DFT (PBE) gives the (100) surface of TiNbSi2 (space group Immm) (5.4 Å film) a density of states within about 0.2 eV of the Fermi level of 0.894 states/eV per atom.

LAK predicts that Ga2AsSb (space group No. 156) has a computed gap between filled and empty levels of 0.000 eV.

DFT (PBEsol) gives a neutral Li interstitial in Cd6S5Se (space group P3m1) (36-atom cell) a computed widest gap near the Fermi level of 0.876 eV and a computed gap between filled and empty levels of 0.000 eV.

r2SCAN meta-GGA gives Cu2InGaO4 (space group No. 164) (remark: doubtful: it includes the strain energy of another functional's geometry) a formation energy of -1.35 eV/atom.

SevenNet-0 (machine-learned potential) predicts that the (10-10) surface of wurtzite GaP (space group P63mc) (13.3 Å film) has a surface energy of 0.63 J/m2. Experiment gives GaP (F-43m) a surface energy of 2.6 J/m² (single crystal, (100) face, indentation bend fracture).

MACE-MPA-0 (machine-learned potential) predicts that Sc2InGaAl4O12 (space group P1) has a formation energy of -2.95 eV/atom.

DFT (PBE) gives ScAl5N6 (space group No. 157) a mean electronic relative permittivity of 5.014, a long-wavelength refractive index (mean over directions) of 2.239 and a birefringence (extraordinary less ordinary index) of 0.044.

r²SCAN+SOC predicts that vanadium incorporated on the Ti sublattice in HfZrTi2Si8 (space group No. 8) (1/4 substitution) (remark: doubtful: it includes the strain energy of another functional's geometry) has a substitution energy of 1.06 eV.

PW91 gives a (110)-oriented surface of hawleyite (cadmium(II) sulfide) (thickness t = 12.5 Å) (remark: doubtful: it includes the strain energy of another functional's geometry) a surface energy of 0.36 J/m2.

PBEsol+D3(BJ) gives the (11-20) surface of Ga3NAs2 (space group P3m1) (5.6 Å film) an ionization potential of 5.09 eV.

RPBE gives the TiGeSi (001) surface (space group No. 15) (thickness t = 6.5 Å) a density of states within about 0.2 eV of the Fermi level of 0.978 states/eV per atom.

DFT (PBEsol) predicts that Nb4N5 (space group I4/m) has a density of states within about 0.2 eV of the Fermi level of 0.209 states/eV per atom.

DFT-LDA gives a (110)-oriented surface of cadmium telluride (CdTe) (thickness t = 14.0 Å) an electron affinity of 4.09 eV. In experiments on CdTe (F-43m), the electron affinity is 4.28 eV.

r²SCAN+D3(BJ) gives GaAl5PSb3As2 (space group No. 6) (remark: doubtful: it includes the strain energy of another functional's geometry) an energy of mixing from GaAl5PAs5 and GaAl5PSb5 in the Pm structure of 29.14 meV/atom.

DFT-LDA gives N substituting for Se (4-fold site) in ZrSe2 (space group P21/c) (1 in 16) a substitution energy of 0.85 eV.

BLYP predicts that the Ni2CuZn3 (110) surface (space group No. 123) (thickness t = 7.6 Å) (remark: doubtful: it includes the strain energy of another functional's geometry) has a surface energy of 0.78 J/m2.

PBE+D4 predicts that the neutral point defect Zn_Mg (site 2 of 3) in Mg5ZnO6 (space group No. 65) (24 atoms per supercell) has a computed widest gap near the Fermi level of 2.533 eV and a computed gap between filled and empty levels of 2.533 eV.

DFT (PBE) gives a (111)-oriented surface of nickel (Ni) (thickness t = 12.2 Å) (remark: doubtful) a magnetic moment of 0.64 μB/atom.

PBE+D3(BJ) predicts that a neutral As vacancy (site 5 of 8) in Al3Ga5As8 (space group P1) (32-atom cell) has a computed widest gap near the Fermi level of 0.342 eV and a computed gap between filled and empty levels of 0.000 eV.

PET-OMat-S (machine-learned potential) gives Sr4H4Br3Cl (space group No. 107) a transverse speed of sound in a polycrystal of 2.168 km/s and an elastic Debye temperature of 256.1 K.

PBE+U predicts that Ba2SrHf2TiO9 (space group Cmmm) has an electron effective mass of 0.73 m_e.

DFT (PBE) gives the point defect Ga_Si in SnSiGe2 (space group No. 160) (1/7 substitution) a substitution energy of -0.29 eV.

DFT (PBEsol) gives LiMgVO4 (space group No. 63) a lattice constant a of 5.613 Å, a lattice constant b of 8.571 Å and a lattice constant c of 6.226 Å. In experiments on it, a = 5.628, b = 8.612, c = 6.238 Å (293 K, diffraction, on the paper's own axes).

DFT-LDA gives CsHgSbSe2S (space group No. 36) a volume of 29.1 Å³/atom.

MACE-MPA-0 (machine-learned potential) predicts that V2MnCo (space group No. 123) has a lowest optical phonon at the zone centre (negative if imaginary) of 141.9 cm⁻¹.

HSE06 hybrid DFT gives a (110)-oriented surface of silicon (Si) (hydrogen-terminated film, 17.4 Å thick) a computed band gap of 1.51 eV. As measured, bulk Si (crystalline, Fd-3m) has a band gap of 1.1 eV.

DFT (PBE) gives Zr3GeO8 (space group No. 121) a lattice constant a of 5.049 Å, a lattice constant c of 10.58 Å, a density of 5.838 g/cm³, a mean distance to the nearest neighbour of 1.962 Å and a mean distance from Zr to its 4 nearest neighbours of 2.106 Å. When it is measured, a = 5.005, c = 10.452 Å (diffraction).

Stillinger-Weber (force field) predicts that ZnCd7S2Se2Te4 (space group No. 6) has a transverse speed of sound in a polycrystal of 2.146 km/s and an elastic Debye temperature of 231.2 K.

DFT-LDA predicts that MnFe3B2 (space group No. 42) has a density of states within about 0.2 eV of the Fermi level of 1.044 states/eV per atom, a spin polarisation near the Fermi level of 34.08 % and a largest spin moment on one atom of 0.899 μB.

DFT (PBEsol) predicts that a (110)-oriented surface of molybdenum (Mo) (thickness t = 11.2 Å) (remark: doubtful: it includes the strain energy of another functional's geometry) has a surface energy of 3.14 J/m2. In the lab, Mo (Im-3m) shows a mean surface energy of 1.96 J/m² (solid-vapor, at the melting point).

PBE+D3(BJ) predicts that Mo2SSeTe2 (space group No. 156) has a lattice constant a of 3.351 Å and a lattice constant c of 12.97 Å.

DFT-LDA predicts that the fcc zirconium (001) surface (thickness t = 11.3 Å) has a work function of 4.07 eV. In the lab, Zr (α, P63/mmc) shows a work function of 4.05 eV.